Task: estimate the DFT-r2SCAN result for Fe₂TaN₃ in Cmc2₁, #36.
Answer: magnetization M 0.00 μ_B/atom

Q: What does r2SCAN+rVV10 give for Hf₃CoCu₃Si₂ in P6̄2m, #189?
A: The incompressibility is 162 GPa.

Q: What does DFT-r2SCAN give for Th₃Cu₃Sb₄ in I4̄3d, #220?
A: The mass per unit volume is 9.82 g/cm^3, the formation energy ΔE_cp relative to the most competing phases is 122 meV per atom, the E_coh is 4.63 eV/atom and the electronic density of states at the Fermi level N(E_F) is 0.82 per eV per atom.

Task: estimate the r2SCAN+rVV10 result for Ho₂ErB₆ in P6/mmm, #191.
Answer: V/N 11.8 Å³ per atom

Task: estimate the DFT-r2SCAN result for TiWC₂ in P6₃/mmc, #194.
Answer: mass per unit volume 10.08 g/cm^3, formation energy ΔE_cp relative to the most competing phases 233 meV per atom, E_coh 7.35 eV/atom and electronic density of states at the Fermi level N(E_F) 0.09 per eV per atom

Q: What does r2SCAN+rVV10 give for the (210) surface plane of Y₃CTe in Pm3̄m, #221?
A: The E_surf is 0.92 J/m².

Task: estimate the DFT-r2SCAN result for the (130) surface plane of Zn₂GaO₂N in Cmc2₁, #36.
Answer: E_surf 1.37 J/m²

Task: estimate the DFT-r2SCAN result for the (112̄0) surface plane of Pb₂GaNbO₆ in R3, #146.
Answer: E_surf 0.80 J/m²

Q: What does DFT-r2SCAN give for Rb₂Ti(IO₃)₆ in R3̄, #148?
A: The V/N is 16.2 Å³ per atom.
In experiments on it, the volume is 15.81 Å³/atom (296 K, diffraction).

Q: What does DFT-r2SCAN give for Ti16O31 in Imm2?
A: The magnetization M is 0.00 μ_B/atom.

Task: estimate the r2SCAN+U result for the (001) surface of Li4Ca2FeSiO8 in P-42m (on: anion).
Answer: H adsorption energy at an anion site -1.87 eV

Task: estimate the HSEsol result for K6Si2H5S4F in P21.
Answer: computed electronic band gap 4.35 eV

Q: What does DFT-r2SCAN give for Mg₂RhCu₃ in R3̄m, #166?
A: The V/N is 14.4 Å³ per atom.

Task: estimate the DFT-PBEsol result for the (100) surface of Ba5Ga2 in Ibam.
Answer: E_surf 0.47 J/m²

Task: estimate the DFT-r2SCAN result for Sm₂Zr₂O₅SeS in I4mm, #107.
Answer: mass per unit volume 5.81 g/cm^3 and formation energy ΔE_cp relative to the most competing phases 12 meV per atom

Task: estimate the DFT-r2SCAN result for the (33-1) surface of InAl2P3 in Cc.
Answer: E_surf 0.93 J/m²

Q: What does DFT-r2SCAN give for Al16O23 in P1?
A: The V/N is 9.6 Å³ per atom.

Task: estimate the r2SCAN, quasi-harmonic to first order result for NbCuSi in P4/nmm, #129.
Answer: α_V/3 at 300 K (r2SCAN) 8.2 ×10⁻⁶ K⁻¹, r2SCAN average linear TEC in the range 300–1000 K 8.9 ×10⁻⁶ K⁻¹, r2SCAN-calculated mean Grüneisen constant at 300 K 1.78, (∂P/∂T)_V at 300 K (r2SCAN) 4.67 MPa/K, r2SCAN lattice thermal expansion coefficient (1/a)(da/dT) at 300 K 7.4 ×10⁻⁶ K⁻¹ and coefficient of thermal expansion α_b in the b direction at 300 K calculated with r2SCAN 7.4 ×10⁻⁶ K⁻¹

Task: estimate the DFT-PBEsol result for Hf₃Ti₂Ta₇Au₃ in Cmmm, #65.
Answer: magnetization M 0.00 μ_B/atom

Task: estimate the DFT-PBEsol result for Co₂Ni₃Pt₆ in I4/mmm, #139.
Answer: E_form -0.08 eV/atom

Q: What does DFT-r2SCAN give for LiYHf₅Zr₁₀O₃₀ in P1, #1?
A: The E_form is -3.58 eV/atom.

Q: What does DFT-r2SCAN give for the (011) surface plane of NaAlSe₂ in Pna2₁, #33?
A: The E_surf is 0.48 J/m².

Task: estimate the DFT-r2SCAN result for the (001) surface plane of Ca₇Zn₁₆GeSb₁₆ in C2/m, #12.
Answer: E_surf 0.33 J/m²

Q: What does the study of a defect (r2SCAN, against HSE06's band edges, with one trapped carrier's self-interaction removed) give for Liᵢ in NdAlO₃ in Imma, #74?
A: The defect formation energy (DFE) with E_F at the center of the band gap, under defect-favoring growth conditions is 1.74 eV and the Li_i formation energy (E_F at midgap, elemental Li reference) is 1.49 eV.

Q: What does the study of adsorption in HSE06+D4 (starting from r2SCAN's structures) give for the (410) surface plane of BaAgCuSe₂ in Pnma, #62 (slab: large)?
A: The energy of adsorption of CO from the D4-corrected HSE06 hybrid functional is -0.69 eV.

Q: What does r2SCAN+rVV10 give for BaY₂PdO₅ in P4/mbm, #127?
A: The shear modulus G is 72 GPa and the E-modulus is 187 GPa.

Q: What does vdW-DF-cx give for PaTe₃ in P2₁/m, #11?
A: The magnetization M is 0.00 μ_B/atom.

Task: estimate the DFT-r2SCAN result for the (100) surface plane of MnRhPdGa in P2₁/m, #11.
Answer: E_surf 1.55 J/m²

Task: estimate the G0W0@r2SCAN (with r2SCAN's spin-orbit coupling added) result for monoclinic CaGa₂O₄.
Answer: computed G0W0+SOC direct band gap 5.53 eV and computed direct QP gap minus fundamental QP gap (G_0W_0, SOC included) 0.00 eV

Q: What does DFT-HSE06 give for NbOsSb in F4̄3m, #216?
A: The computed electronic band gap is 0.93 eV.

Task: estimate the DFT-HSE06 result for AgIn(SO4)2 in C2/m.
Answer: magnetization M 0.00 μ_B/atom

Task: estimate the r2SCAN+rVV10 result for CsNb₃Sn₅ in P6/mmm, #191.
Answer: mass per unit volume 7.34 g/cm^3, formation energy ΔE_cp relative to the most competing phases 54 meV per atom, E_coh 4.47 eV/atom and electronic density of states at the Fermi level N(E_F) 0.30 per eV per atom